strontium titanium oxide Sr5Ti5O13 (P-1), (02-1) surface plane | r²SCAN | surface energy 1.16 J/m2
palladium telluride Pd5Te6 (C2/m) | r²SCAN | phonon-limited resistivity at 300 K along the best direction in r2SCAN 62.74 μΩ cm
SrAgIn4 (Cmcm) | r²SCAN | phonon-limited resistivity at 300 K 28.7 μΩ cm
jimboite (Mn3(BO3)2), (011) surface plane | r2SCAN+U | surface energy 0.63 J/m2
nickel oxide Ni15O16 (R-3m) | r²SCAN | contrast of the reflectance between polarisations at 633 nm 2 points | mean ε2 of the transitions between bands from 800 to 2500 nm 2.9 | mean absorption of a small sphere in water from 700 to 1350 nm 3.4 μm² per μm³ | mean absorption of a small sphere in water from 400 to 700 nm 3.3 μm² per μm³
Bi6TeO12 (R-3) | an optimally tuned hybrid with spin-orbit coupling | calculated band gap 3.53 eV
HfTiIr intermetallic (I4mm), (114) surface plane | r²SCAN | surface energy 2.08 J/m2
scandium nickel phosphide ScNi4P3 (P4/mmm), (103) surface plane, no spin | r²SCAN | surface energy 1.35 J/m2
NaCa3RuO6 (R-3c) | r²SCAN | largest atomic moment 1.55 μB | magnetisation 0.00 T | lead of parallel spins over the best other order -30 meV per magnetic atom
Sc2Co3Si (P63/mmc) | r²SCAN | shear modulus 65 GPa | Young's modulus 169 GPa
platinum titanium oxide PtTiO3 (P-1) | Boltzmann equation in r2SCAN+U | share of the lattice thermal conductivity that is tunnelling between modes in r2SCAN+U at 300 K 4.76 % | ratio of the best direction's lattice thermal conductivity to the worst's at 300 K by the Boltzmann equation in r2SCAN+U 1.89 | lattice thermal conductivity in its worst direction at 300 K by the Boltzmann equation in r2SCAN+U 4.75 W/(m K) | mean width of the phonons, as a share of their frequency, in r2SCAN+U at 300 K 2.9 % | mean lattice thermal conductivity at 300 K by the Boltzmann equation in r2SCAN+U 7.31 W/(m K)
(103)-oriented defect chalcopyrite CdGa2Se4 surface | r²SCAN | surface energy 0.50 J/m2
Sr2ZnOsO6 (I4/m) | Meep, on r2SCAN | wire-grid extinction ratio at 193 nm 28.3 dB | wire-grid transmittance at 193 nm 31 %
tetragonal Heusler Rh2FeSn | r2SCAN+DMFT at 600 K with a fixed double counting, paramagnetic, from the conductivity under 0.5 eV | plasma energy of the conductivity under 0.5 eV by DMFT 4.11 eV
silver cadmium gallium telluride AgCdGaTe3 (Cm), (51-2) surface plane | r²SCAN | surface energy 0.27 J/m2
barium tungsten oxide Ba2W3O10 (C2/m) | HSE06 | calculated band gap 0.00 eV
lanthanum thulium silicide La2TmSi2 (P4/mbm) | r2SCAN+rVV10 | energy of formation -0.78 eV/atom
Zr4C3N (R-3m) | r²SCAN | width of the hyperbolic range of photon energy 0.00 eV | chroma C* 5 | lightness L* 67 | redness a* -5 | yellowness b* -2 | least plasma energy over polarisations 3.25 eV
Hg12Ga (Im-3) | r²SCAN | density 12.20 g/cm³ | cohesive energy 0.62 eV/atom | states at Fermi level 0.23 per eV per atom
Sc2OsAl intermetallic (P4/mmm) | r²SCAN | bulk modulus 118 GPa
CaB4O7 (Pmn21) | HSE06 | net moment 0.00 μB/atom
erbium iron germanide ErFe4Ge2 (Pnnm) | r²SCAN | volume 14.8 Å³/atom
IrPTe (Pbca) | HSE06+D3 | calculated band gap 1.68 eV
TmAgTe2 (P-3m1) | r2SCAN+rVV10 | bulk modulus 57 GPa
Li3SbO4 (P2/c) | r2SCAN+rVV10 | calculated band gap 4.11 eV
MoB (I41/amd) | r²SCAN | bulk modulus 326 GPa; vs lab value: bulk modulus = 311 GPa (powder, angle-dispersive X-ray diffraction in a diamond anvil cell)
Cu2CdSiTe2Se2 (Fmm2) | r²SCAN | volume 25.1 Å³/atom
Y12Ni6Cd intermetallic (Im-3), (321) surface plane | r²SCAN | work function 3.25 eV
LaAsP4 (P21/m) | r²SCAN | lattice thermal conductivity in its best direction at 300 K by the Boltzmann equation in r2SCAN 5.51 W/(m K)
NiSi2 (Fm-3m) | phonons alone in r2SCAN, at 300 K | mean free path of electrons at 300 K in r2SCAN, with any correction for spin-orbit coupling 14.0 nm | phonon-limited resistivity at 300 K 11.69 μΩ cm; vs lab value: resistivity = 50 μΩ cm (approximate value, silicide formed at 750 C)
calcium vanadium oxide Ca5VO6 (C2/m) | Boltzmann equation in the hybrid HSE06 | mean width of the phonons, as a share of their frequency, in HSE06 at 300 K 1.4 %
Hf8ON2 (C2/m) | r²SCAN | calculated band gap 0.00 eV